Ir4GeSi3 (R3, no. 146) (using the Co4GeSi3 cell parameters) was studied in PBE, where its near-Fermi-level density of states (DOS, window half-width ≈ 0.2 eV) equals 0.070 states/eV per atom.

Within PBEsol, In2Al2GaSb5 (C2, no. 5) is found to have an average Sb-site bond length (4 nearest neighbors) of 2.721 Å.

Au7Cu (C2/m, no. 12) was studied in PBEsol, where its cell parameter a equals 9.973 Å, its b equals 5.753 Å, its unit-cell edge length c equals 4.966 Å, its volumetric mass density equals 17.95 g/cm³, its mean nearest-neighbour (NN) spacing equals 2.812 Å and its β angle of the conventional unit cell equals 110.6 degrees.

WMoO6 (Pmm2, no. 25) (at p = 10 GPa) was studied in LDA (remark: doubtful: the gap is so narrow that the bands may be crossed or inverted), where its calculated Eg^dir equals 0.353 eV.

zinc blende ZnS (F-43m) (+1% biaxial strain in the (001) plane) was studied in LDA, where its volumetric mass density equals 4.303 g/cm³, its mean nearest-neighbour (NN) spacing equals 2.303 Å, its minimum distance from S to its nearest neighbors equals 2.303 Å, its longest S–X distance (X = first-shell neighbor) equals 2.303 Å and its lattice strain Δd/d0 of the (001) planes equals -1.230 %. When unstrained ZnS (sphalerite, F-43m) is measured, the density is 4 g/cm³ (specific gravity).

Within PBEsol, TaWC2 (P4/mmm) (remark: without LO-TO splitting) is found to have an ω_max(Γ) of 624 cm⁻¹.

Cd3InAlO6 (R3m, no. 160) (at p = 10 GPa) was studied in PBE (remark: doubtful: the gap is so narrow that the bands may be crossed or inverted), where its calculated Eg^dir equals 0.127 eV.

CoO (R-3m) was studied in PBEsol (remark: doubtful), where its largest single-site spin moment (m_max) equals 2.300 μ_B. Experiment gives CoO (Fm-3m) an ordered moment of 3.8 μB (for Co, bulk).

Li12TeMoN8 (P-4m2, no. 115) was studied in PET-OMat-S (machine-learned potential), where its bulk modulus B equals 78 GPa.

InScAlN3 (P3m1) was studied in PBEsol, where its calculated Eg^dir equals 1.030 eV.

Sr2RuSnO6 (C2/m, no. 12) was studied in SevenNet-l3i5 (machine-learned potential), where its isotropic shear modulus μ (Hill approximation) equals 47.40 GPa and its Hill Young's modulus EH equals 129.1 GPa.

Sr3CdFe2O6 (C2/m, no. 12) (-1.6% (100) biaxial strain) was studied in PET-OMat-S (machine-learned potential), where its strain energy Es equals 4.445 meV atom⁻¹ and its mean in-plane stress σ∥ (positive = tensile) equals -3.079 GPa.

Within PBEsol, RuFe2Pd (P4/mmm, no. 123) ([100] axis strained uniaxially by -2.4%) (remark: doubtful) is found to have a magnetization M of 0.00 μ_B/atom.

Within PW91, TaMoS4 (P-6m2) (+1% biaxial strain in the (0001) plane) is found to have a near-Fermi-level density of states (DOS, window half-width ≈ 0.2 eV) of 0.392 states/eV per atom.

Within SevenNet-l3i5 (machine-learned potential), Cd4Fe2Se3Te3 (Pm, no. 6) (remark: without LO-TO splitting) is found to have an ω_max(Γ) of 199 cm⁻¹.

Within PBE, NaLiSbNbS6 (R3) (+1.5% uniaxial strain along [0001]) is found to have a strain energy Es of 0.350 meV atom⁻¹ and a uniaxial normal stress (compression negative) of 0.366 GPa.

In2GaAlS6 (P-6m2, no. 187) was studied in MACE-MPA-0 (machine-learned potential), where its frequency of the lowest Γ-point optical mode (negative values denote imaginary frequencies) equals -83.57 cm⁻¹.

Cd4SSe2Te (C2/m, no. 12) was studied in PET-OMAD-S (machine-learned potential), where its frequency of the lowest Γ-point optical mode (negative values denote imaginary frequencies) equals 31.53 cm⁻¹.

SiGe (R-3m) (+1% uniaxial strain along [11-20]) was studied in PBE, where its frequency of the lowest Γ-point optical mode (negative values denote imaginary frequencies) equals 83.61 cm⁻¹.

In3AlN4 (Pm, no. 6) was studied in PET-OMat-S (machine-learned potential), where its formation enthalpy equals -0.29 eV/atom.

SnGeS2 (Pmn2_1, no. 31) was studied in GW (G₀W₀@PBE), where its calculated electronic band gap equals 1.03 eV.

HfCoGe2Si2 (R3m, no. 160) was studied in PBE, where its volume per atom equals 16.4 Å³/atom.

Within PW91, zinc-blende MoN is found to have a calculated electronic band gap of 0.00 eV. When MoN (P63mc) is measured, the band gap is 0 eV (a metal, no gap).

Within r2SCAN, Sr2ZrNbO6 (P4/mmm, no. 123) is found to have a near-Fermi-level density of states (DOS, window half-width ≈ 0.2 eV) of 0.229 states/eV per atom.

Within PBE, WTaFe2 (Fm-3m, no. 225) is found to have a near-Fermi-level density of states (DOS, window half-width ≈ 0.2 eV) of 0.831 states/eV per atom, a mean Fermi velocity ⟨vF⟩ of 3.104 10⁵ m/s, a spin polarisation near the Fermi level of 59.23 % and a largest single-site spin moment (m_max) of 1.535 μ_B.

rutile WO2 (P4_2/mnm, no. 136) was studied in PET-MAD-S 1.6 (machine-learned potential), where its volume per atom equals 11.0 Å³/atom. As measured, WO2 (P21/c) has a volume of 11.09 Å³/atom (diffraction).

Within PBEsol, HfTiZr2O8 (P-42m, no. 111) ([001] axis strained uniaxially by -3%) is found to have a cell parameter a of 5.089 Å, a unit-cell edge length c of 4.876 Å, a volumetric mass density of 7.060 g/cm³, a mean nearest-neighbour (NN) spacing of 1.966 Å, a minimum distance from Hf to its nearest neighbors of 2.026 Å and a longest Hf–X distance (X = first-shell neighbor) of 2.361 Å.

Al3P2As (Imm2) was studied in PBE, where its frequency of the lowest Γ-point optical mode (negative values denote imaginary frequencies) equals 113.1 cm⁻¹.

Within PBE0@PBE, BiAlO3 (R3m, no. 160) is found to have a calculated Eg^dir of 4.763 eV.

W3MoO12 (P4/mmm) (+1% biaxial strain in the (110) plane) was studied in HSE06@PBE, where its calculated Eg^dir equals 1.879 eV.

Nb4C3Ge (P6_3/mmc, no. 194) was studied in PBEsol, where its formation enthalpy equals -0.66 eV/atom.

CdCl2-type MgCl2 was studied in r²SCAN+D4, where its calculated Eg^dir equals 6.474 eV. Experimentally, it has a band gap of 9.2 eV.